Simulation summary

crystal & space group & case & method & result & measured \\
\hline
(010)-oriented Sc$_{2}$NiAs surface & Amm2, orthorhombic & film 5.5 angstroms in thickness & r2SCAN+rVV10 & density of states within about 0.2 eV of the Fermi level 0.984 states/eV per atom & - \\
(111)-oriented L12 TaRh$_{3}$ surface & - & film 17.8 angstroms in thickness & HSE & density of states within about 0.2 eV of the Fermi level 0.525 states/eV per atom & - \\
BaCu2In & R-3m & (11-20) surface, 6.7 Å film & r2SCAN+SOC & density of states within about 0.2 eV of the Fermi level 0.775 states/eV per atom & - \\
NbMo2 & I4/mmm & - & HISS & density of states within about 0.2 eV of the Fermi level 0.334 states/eV per atom; mean Fermi velocity 9.334 10⁵ m/s & - \\
(110)-oriented CoAg$_{3}$Zn$_{4}$ surface & P4/mmm, tetragonal & film 8.0 angstroms in thickness & r²SCAN & density of states within about 0.2 eV of the Fermi level 0.323 states/eV per atom; largest spin moment on one atom 1.775 μB & - \\
CaFeC & P4/nmm, tetragonal & - & optB86b-vdW & density of states within about 0.2 eV of the Fermi level 0.585 states/eV per atom & - \\
BaMn$_{2}$Ge$_{2}$ & I4/mmm, tetragonal & - & PBEsol+SOC & density of states within about 0.2 eV of the Fermi level 0.609 states/eV per atom; largest spin moment on one atom 2.274 μB; largest orbital moment on one atom, in size 0.029 μB & ordered moment 3.6 μB (for Mn, 2 K, neutron diffraction) \\
(101)-oriented Ir$_{4}$Rh$_{3}$ surface & I4/mmm, tetragonal & film 8.0 angstroms in thickness & GGA-PBEsol & density of states within about 0.2 eV of the Fermi level 1.384 states/eV per atom & - \\